DFT results

MACE-MPA-0 (machine-learned potential) gives RuWN2 (ruthenium tungsten nitride) (P4/mmm) a volume per atom of 10.0 Å³/atom.
r2SCAN gives In5GaN6 (P3m1) a volume per atom of 14.9 Å³/atom.
GFN1-xTB (tight binding) predicts that Ga2SiO5 (Pnma) has a volume per atom of 12.2 Å³/atom.
PET-OMat-S+D3(BJ) (machine-learned potential) gives BeTe2 (beryllium telluride) (Pa-3) a volume per atom of 22.1 Å³/atom.
PET-OMat-S (machine-learned potential) predicts that KYO2 (potassium yttrium oxide) (R-3m) has a volume per atom of 16.4 Å³/atom.
SevenNet-l3i5 (machine-learned potential) gives Ga3Al3As5Sb (P3m1) (+1.5% biaxial strain in the (10-10) plane) a volume per atom of 25.3 Å³/atom.
r2SCAN predicts that Pt2Si (platinum silicide) (I4/mmm) has a volume per atom of 15.4 Å³/atom. Measurements on Pt2Si (I4/mmm) find a volume of 15.49 Å³/atom (diffraction).
PET-OMat-S (machine-learned potential) gives Sn3GeTe4 (R3m) a volume per atom of 32.5 Å³/atom.